Simulation summary

LiAgSO₄ (space group P6₃), lattice fixed to that of KLiSO₄ by HSE06@PBE => calculated direct band gap 4.593 eV
magnesium diiodide, freestanding sheet by AM05 (remark: without LO-TO splitting) => highest-frequency Γ mode without LO–TO splitting 296 cm^-1
RuBiO₃ (space group R3c), (112̄0) in-plane biaxial strain of +1% by MACE-MPA-0 (machine-learned potential) => atomic volume 13 A^3/atom
PtVS₄ (space group C2/m), lattice fixed to that of VPtSe₄ by optB88-vdW => electronic DOS in a window of about ±0.2 eV centered on the Fermi energy 0.452 states/eV per atom, spin polarisation near the Fermi level 71.10 %, largest local magnetic moment (spin contribution) 1.203 μB
CdNi2O4 (space group I41/amd) by GGA-PBEsol => electronic DOS in a window of about ±0.4 eV centered on the Fermi energy 0.524 states/eV per atom, spin polarisation near the Fermi level 71.30 %, largest local magnetic moment (spin contribution) 0.722 μB, total energy with respect to the Fd3̄m structure -0.24 meV per atom
ordered Cd₀.₅Zn₀.₅Se₀.₅Te₀.₅ (space group R3m), (0001) in-plane biaxial strain of +1.6%, no out-of-plane cell relaxation by GGA-PBE => calculated band gap E_g 0.6 eV
GaIn₂P₃ (space group I4̄m2), (001) in-plane biaxial strain of -3% by GGA-PBEsol => E(ε) − E(0) 14.53 meV per atom, average in-plane stress (tensile positive) -3.367 GPa
BaLaFe2O6 (space group Fm-3m), spins alternating (111) planes by optB88-vdW => magnetic moment 0.0 μB/atom
Mg3WS6 (space group Fm-3m) by PET-MAD-S 1.6 (machine-learned potential) => atomic volume 21 A^3/atom
MnS (space group R-3m), +3% biaxial strain in the (10-10) plane by GGA-PBEsol => atomic volume 17 A^3/atom; vs observed: unstrained MnS (F-43m): volume 21.95 Å³/atom (diffraction)
GaB₅N₄As₂ (space group P3m1) by LDA (remark: doubtful: it includes the strain energy of another functional's geometry) => E_f -0.6 eV/atom
InGaO3 (space group R3c), +3% biaxial strain in the (0001) plane by AM05 => effective mass of electrons 0.15 m_0
CuAu-ordered CuInTe2 (space group P-4m2), at 2 GPa by GGA-PBEsol => atomic volume 29 A^3/atom; vs observed: CuInTe2 (I-42d) at ambient pressure: volume 29.33 Å³/atom (diffraction)
beryllium (space group P6₃/mmc) by PET-OMAD-S (machine-learned potential) => atomic volume 8 A^3/atom; vs observed: volume 8.11 Å³/atom (diffraction)
dyscrasite (Ag₃Sb) (space group Pmm2), under uniaxial strain of +2% in the [001] direction by LDA => calculated band gap E_g 0.0 eV; vs observed: unstrained Ag3Sb (phase not stated): band gap 0 eV (metallic, no gap)
HfSiO4 (space group I-4m2) by RPBE => atomic volume 12 A^3/atom; vs observed: HfSiO4 (I41/amd): volume 10.73 Å³/atom (diffraction)
TaLi₇O₆ (space group R3), -1.5% [0001] uniaxial strain, lateral dimensions fixed by MACE-MPA-0 (machine-learned potential) => E(ε) − E(0) 1.220 meV per atom, stress along the uniaxial loading direction (positive for tension) -2.750 GPa
Cu₂AsBr (space group P3m1), under uniaxial strain of +3% in the [112̄0] direction by WC => electronic DOS in a window of about ±0.2 eV centered on the Fermi energy 0.342 states/eV per atom, mean Fermi velocity ⟨v_F⟩ 5.197 10⁵ m/s
molybdenum(IV) telluride, freestanding sheet, +0.75% in-plane uniaxial strain perpendicular to the shortest lattice vector by GGA-PBE => E_vac − E_F 4.5 eV
Ni₉Pt₂Fe (space group P4/mmm) by r²SCAN => calculated band gap E_g 0.0 eV
ordered Ga₀.₈Al₀.₂P₀.₂As₀.₈ (space group Cm) by r²SCAN (remark: doubtful: it includes the strain energy of another functional's geometry) => E_f -0.5 eV/atom
platinic oxide, freestanding sheet by LDA => conduction band minimum below the vacuum level 5.4 eV
AuNi (space group R3̄m) by AM05 => E_f 0.3 eV/atom
double perovskite RuLa₂LiO₆, (010) in-plane biaxial strain of -1.5% by vdW-DF2 => magnetic moment 0.3 μB/atom